a (010)-oriented monoclinic FrCuAs surface (space group #12) (6.2 Å film) was studied in HSE06 hybrid DFT, where its ionization potential equals 3.26 eV.
orthorhombic BaS3 (space group #41) was studied in DFT-LDA, where its calculated band gap E_g equals 0.82 eV. Measurements on BaS3 (P-421m) find a band gap of 2.51 eV (nanostructure, diffuse reflectance).
A (110) thin film of WIr2Al (about 10 Å thick, with Ag for the outermost Al) was studied in DFT-LDA, where its D(E) averaged from about 0.2 eV below to about 0.2 eV above E_F equals 0.588 states/eV per atom.
Within HSE06 hybrid DFT, Zr2Co12P7 (space group P-6) is found to have a D(E) averaged from about 0.4 eV below to about 0.4 eV above E_F of 0.211 states/eV per atom and a maximum atom-resolved spin moment of 1.762 Bohr magnetons.
Within HSE06 hybrid DFT, a Mg substitutional on Zn in tetragonal CrRu2Zn (space group #123) (25% Mg) is found to have a D(E) averaged from about 0.4 eV below to about 0.4 eV above E_F of 0.412 states/eV per atom.
orthorhombic Mn4LiCo7Si4 (space group #38) (middle pair) was studied in r2SCAN meta-GGA, where its shortest Li–Li distance equals 3.948 Å.
Within rMS-RPBEl, a Bi substitutional on vanadium in hexagonal V3S4 (space group #176) (1 in 12) (remark: doubtful: it includes the strain energy of another functional's geometry) is found to have a substitutional energy of 4.59 eV.
Within DFT (PBEsol), the (010) surface of Co4Pt3Ni (space group Immm) (9.3 Å film) is found to have a WF of 5.17 eV.
Within SG4, a Cd substitutional on Sb (5-fold site) in orthorhombic Sr2Rh4BiSb3 (space group #21) (1 in 9) (remark: doubtful: it includes the strain energy of another functional's geometry) is found to have a substitutional energy of 1.69 eV.
A (100) thin film of Ni2AuZn (about 8 Å thick (on the ordered crystal's own axes), with Pt for the outermost Au) was studied in DFT (PBEsol), where its WF equals 5.17 eV.
Within r2SCAN meta-GGA, Hf2CoAu (space group P21/m) is found to have a mean atomic volume of 17.8 Å^3/atom.
Within HSE06 hybrid DFT, a neutral Zn vacancy (site 2 of 4) in trigonal Ta3MoZn8 (space group #156) (36-atom cell) is found to have a D(E) averaged from about 0.4 eV below to about 0.4 eV above E_F of 0.334 states/eV per atom.
Within HSE06 hybrid DFT, the (001) surface of YPt4Ge (space group Pmma) (6.8 Å film) is found to have a WF of 3.55 eV.
Within BLYP, MnB (space group Cmcm) is found to have a D(E) averaged from about 0.4 eV below to about 0.4 eV above E_F of 0.616 states/eV per atom, a spin polarization around the Fermi energy of 21.98 % and a maximum atom-resolved spin moment of 1.845 Bohr magnetons.
Within DFT (PBEsol), a Si substitutional on Al (site 2 of 2) in tetragonal NbPt12Al3 (space group #123) (1 in 6) is found to have a D(E) averaged from about 0.4 eV below to about 0.4 eV above E_F of 0.450 states/eV per atom.
Within HSEsol, Hf2Ti2SSe7 (space group P3m1) (remark: doubtful: the average over energy may be far from the value at the Fermi level itself, and can even change the other way) is found to have a D(E) averaged from about 0.4 eV below to about 0.4 eV above E_F of 0.070 states/eV per atom.